Computed values

WTaSeTe₃ [Pm] by PBE+D3(BJ) => ΔEf -0.28 eV/atom
alpha-cristobalite SiO₂, uniaxial [100] strain of +2.4%, laterally clamped by GGA-PBEsol (remark: without LO-TO splitting) => highest phonon wavenumber at q = 0 (without LO–TO splitting) 1195 1/cm [experimental value: unstrained SiO2 (P41212): highest zone-centre phonon = 1196 cm⁻¹ (powder, infrared spectroscopy)]
Mg₂TiSiO₆ [R3], under biaxial strain of -0.8% in the (101̄0) plane by PET-MAD-S 1.6 (machine-learned potential) => energy relative to the unstrained structure 1.299 meV atom⁻¹, ⟨σ∥⟩ (tension positive) -2.876 GPa
ZrTiCu₂ [Cm], uniaxially strained by +1% along [001] by GGA-PBEsol => DOS within ~0.4 eV of EF 1.013 states/eV per atom, highest spin magnetic moment among all atomic sites 0.000 μ_B, energy relative to the unstrained structure -0.885 meV atom⁻¹, axial stress under uniaxial loading (tensile positive) -0.121 GPa
FeGa₃ [P4₂/mnm], under biaxial strain of -1.5% in the (001) plane by GGA-PBE => lattice constant a 6.173 Å, unit cell dimension c 6.664 Å, ρ 6.932 g/cm3, mean nearest-neighbor separation 2.363 Å, shortest Ga–X distance (X in the first shell) 2.331 Å, longest Ga–neighbour distance in the first coordination sphere 2.495 Å [experimental value: unstrained FeGa3 (P42/mnm): a = 6.265, c = 6.559 Å (295 K, X-ray powder diffraction)]
TiBiMn₂O₆ [R3] by PET-OMat-S (machine-learned potential) => lowest zone-center optical phonon frequency (negative if imaginary) -410.0 1/cm
InS [R3m] by PET-OMat-S+D3(BJ) (machine-learned potential) => cell volume per atom 26.2 Å3/atom [experimental value: InS (Pnnm): volume = 23.29 Å³/atom (diffraction)]
Hf₂Nb₂CN₃ [Pm], under biaxial strain of -0.75% in the (001) plane by PET-OMat-S (machine-learned potential) => cell volume per atom 11.5 Å3/atom
YCu₄In [F4̄3m] by r²SCAN (remark: doubtful: it includes the strain energy of another functional's geometry) => ΔEf -0.30 eV/atom
Li₃In [Fm3̄m] by PW91 => DOS within ~0.2 eV of EF 0.405 states/eV per atom, mean carrier speed at the Fermi energy 8.356 10⁵ m/s, G_Hill 14.64 GPa, aggregate Young's modulus Y (VRH) 36.83 GPa, elastic stiffness c11 32.88 GPa, elastic stiffness c12 21.64 GPa
KZnP [P6₃/mmc], under biaxial strain of -1% in the (0001) plane by revPBE (remark: without LO-TO splitting) => highest phonon wavenumber at q = 0 (without LO–TO splitting) 311 1/cm
TaPtAl₂ [I4/mmm] by GGA-PBE => cell volume per atom 15.9 Å3/atom
Ga₃PSb₂ [Imm2], -3.6% (010) biaxial strain, out-of-plane dimension fixed by MACE-MPA-0 (machine-learned potential) => lowest zone-center optical phonon frequency (negative if imaginary) 56.14 1/cm
NbC [P6₃mc], constrained to the NbN lattice by GGA-PBE => mean nearest-neighbor separation 2.055 Å, mean bond length between the C site and its 4 nearest neighbours 2.063 Å
Mo₄STe₇, nanosheet by GGA-PBEsol => theoretical band gap 0.00 eV
Al3GaSb2As2 [Fmm2] by GGA-PBE (remark: doubtful) => conduction-band effective mass 0.07 m_0